First-principles data

Compound; Space group; measured; Functional; Remark; Result
GaBP2; R3m, no. 160; -; PBE+D3(BJ); -; formation energy -0.16 eV atom⁻¹
zinc-blende gallium nitride; F-43m, no. 216; GaN (P63mc): volume 11.52 Å³/atom (diffraction); r2SCAN+D3(BJ); -; volume 11.6 Å³ per atom
Al3NP2; P3m1, no. 156; -; PET-OMAD-S (machine-learned potential); without LO-TO splitting; top zone-centre optical mode 660 cm^-1
NaPCO; R3m, no. 160; -; vdW-DF-C09; -; m_e* 1.43 m_0